crystal  space group  theory  remark  result  experiment
CuScS2  P3m1  r²SCAN  -  volume 18.2 Å³/atom  volume = 18.40 Å³/atom (diffraction)
VMoF5  No. 15  r2SCAN+U  -  net moment 0.00 μB/atom  -
CsCoI3  No. 221  r2SCAN+U  -  energy of formation -0.84 eV/atom  -
Zr2Mn3Co3Ir2  No. 44  r²SCAN  -  energy of formation -0.44 eV/atom  -
Y2Co8Ni9  No. 166  r²SCAN  -  volume 12.4 Å³/atom  -
AgGaSnSe4  No. 82  r2SCAN+rVV10  -  calculated band gap 1.22 eV  AgGaSnSe4 (tetragonal): band gap = 1.7 eV
SrCd2Si2  I4/mmm  r²SCAN  -  net moment 0.00 μB/atom  -
CrNb2O6  No. 136  r2SCAN+U  -  calculated band gap 0.24 eV  -
Ni5Al3  Cmmm  r²SCAN  -  density 6.85 g/cm³; energy above competing phases -9 meV/atom; cohesive energy 4.81 eV/atom; states at Fermi level 0.47 per eV per atom  density = 6.7 g/cm³
Sr2GaOsO6  No. 123  r²SCAN  -  largest atomic moment 1.17 μB; magnetisation 0.00 T; lead of parallel spins over the best other order -234 meV per magnetic atom  -
Li2MnSiO4 (lithium manganese silicate)  No. 8  r2SCAN+U  -  volume 10.6 Å³/atom  Li2MnSiO4 (Pmn21): volume = 10.52 Å³/atom (295 K, diffraction)
LaCu3Zn2  No. 191  r²SCAN  -  volume 16.5 Å³/atom  -
Ag2TiTeO6  No. 146  GGA-PBE  -  energy of formation -1.29 eV/atom  -
RbBF4 (rubidium tetrafluoroborate)  No. 141  DD-r2SCANH with spin-orbit coupling  -  excess of the least direct gap over the band gap by DD-r2SCANH 0.00 eV  -
CoAuF6  No. 87  r2SCAN+U  -  net moment 0.00 μB/atom  -
PrMn2(AsO4)3  No. 15  r²SCAN  4f moments left out  net moment 0.44 μB/atom  -